DFT results

WC gives Li2MgGeSe2S2 [C2] (remark: doubtful) an electron effective mass m* of 0.73 m_e.
GGA-PBEsol gives YScCuIn [F$\bar{4}$3m, No. 216] a N(E) within ~0.2 eV of E$_{F}$ of 0.902 states/eV per atom, a Fermi velocity averaged over the Fermi surface of 2.243 10⁵ m/s, a polycrystalline shear modulus in the Voigt-Reuss-Hill approximation of 26.11 GPa, a VRH-averaged elastic modulus E of 70.39 GPa, an elastic stiffness c11 of 105.5 GPa and an elastic stiffness c12 of 63.21 GPa.
HSE predicts that TiPdIn [P6$_{3}$/mmc, No. 194] has a N(E) within ~0.2 eV of E$_{F}$ of 0.505 states/eV per atom.
LDA predicts that Ba$_{2}$GaVO$_{6}$ [Fm$\bar{3}$m, No. 225] has a ΔE$_{f}$ of -2.84 eV atom⁻¹.
r²SCAN predicts that Ag2AlBS4 [I-4] (+0.75% biaxial strain in the (001) plane) has a strain-induced change in total energy of 0.532 meV atom⁻¹ and a mean in-plane stress σ$_{∥}$ (positive = tensile) of 0.589 GPa.
GGA-PBEsol gives Ca2CdZnSe4 [Amm2] a ΔE$_{f}$ of -1.11 eV atom⁻¹.
MACE-MPA-0 (machine-learned potential) predicts that V5Pt [Cmmm] has a bulk modulus B$_{0}$ of 215 GPa.
GFN1-xTB (tight binding) predicts that NbTi$_{3}$C$_{2}$N$_{2}$ [I4/mmm, No. 139] (remark: without LO-TO splitting) has a highest Γ-point phonon frequency of 699 cm^-1.
GGA-PBEsol predicts that AgLiHgSiTe$_{4}$ [I$\bar{4}$, No. 82] has a ΔE$_{f}$ of -0.24 eV atom⁻¹.
MS1 gives AgTeF6 [Fm-3m] a ΔE$_{f}$ of -1.71 eV atom⁻¹.
PBEsol+DMFT gives Rh$_{3}$Al [P4/mbm, No. 127] (in the unit cell of Pd$_{3}$Al) a largest persistent d-electron local moment in the paramagnet of 0.102 μ_B, a largest instantaneous d-shell magnetic moment of 1.259 μ_B and a quasiparticle mass enhancement of 1.195.
rMS-RPBEl predicts that La$_{3}$Zn [P4/mmm, No. 123] has a N(E) within ~0.2 eV of E$_{F}$ of 1.206 states/eV per atom and a Fermi velocity averaged over the Fermi surface of 3.500 10⁵ m/s.
r²SCAN+D3(BJ) gives ordered GaTe$_{0.5}$Se$_{0.5}$ [R3m, No. 160] ((0001) plane strained biaxially by +1.5%) a calculated direct gap E$_{g}$,dir of 0.626 eV. Experimentally, GaTe0.5Se0.5 (alloy, monoclinic, C2/m) has a band gap of 1.8 eV (nanostructure, photoluminescence).
GGA-PBEsol gives V$_{2}$SiMoC$_{4}$ [P3m1, No. 156] ((0001) plane strained biaxially by -1.5%) (remark: without LO-TO splitting) a highest Γ-point phonon frequency of 771 cm^-1.
r²SCAN gives YScAl$_{2}$N$_{4}$ [R3m, No. 160] ((10$\bar{1}$0) plane strained biaxially by -1.6%) an out-of-plane strain normal to (10$\bar{1}$0) of 1.142 %.
r²SCAN+D4 predicts that Mg2CdZn3Te6 [P3m1] (+2.4% biaxial strain in the (0001) plane) has a strain-induced change in total energy of 8.923 meV atom⁻¹ and a mean in-plane stress σ$_{∥}$ (positive = tensile) of 1.868 GPa.